DFT results

| crystal | symmetry | method | result | lab value |
|---|---|---|---|---|
| C18H20CuN2O10S2 | P-1 | r2SCAN+rVV10 | electron effective mass mn* (density of states) 16 m0; NC (300 K) 1.7e+21 per cm³; energy offset of the next same-spin conduction band 0.17 eV; energy of the opposite-spin conduction band minimum above the CBM 0.15 eV; density-of-states mass md* for holes 17 m0; Nv at room temperature 1.7e+21 per cm³ | - |
| RhCoSr3O6 | C2/c | r2SCAN+U | effective electron mass at 7° to the [10−1] direction 18 m0; effective electron mass at 12° to the [101] direction 29 m0 | - |
| Sc2Se2S | Immm | HSE06 | calculated direct band gap 1.87 eV; calculated Eg^SOC 1.15 eV | - |
| Y2GeNbN5 | Cmc21 | r2SCAN | 4d orbital population per Y atom (occupied states) 1.4; barycentre of the filled part of the Y 4d band referenced to the valence band edge Ev -2.75 eV; 4s orbital population per Ge atom (occupied states) 0.9; barycentre of the filled part of the Ge 4s band referenced to the valence band edge Ev -10.77 eV; 4p orbital population per Ge atom (occupied states) 1.2; barycentre of the filled part of the Ge 4p band referenced to the valence band edge Ev -4.46 eV | - |
| Rh | Cmcm | r2SCAN | L* value 90; a* coordinate in CIELAB color space 0.00; CIELAB b* 1; C* value in CIELAB color space 1 | - |
| Sn6SbAs2Te3 | C2/m | r2SCAN+rVV10 | unscreened Drude plasma energy 5.54 eV; lowest bare plasma energy over all polarisations 5.08 eV; lowest plasmon energy ħω_pl 15.32 eV; plasmonic FOM (−Re ε/Im ε) at 633 nm 0.62; solar absorptance at zero transmittance 28 %; luminous transmittance T_lum for a 10 nm thin film 12 % | - |
| AlCuNi2 | P4/mmm | r2SCAN | formation enthalpy -0.39 eV per atom | AlCuNi2 (alloy, Pm-3m): formation enthalpy = -155.6 kJ/mol (high-temperature direct reaction calorimetry) |
| GaAgMg | I4mm | r2SCAN | 450 nm reflectance 74 %; 550 nm reflectance 64 %; 633 nm reflectance 68 %; 650 nm reflectance 69 % | - |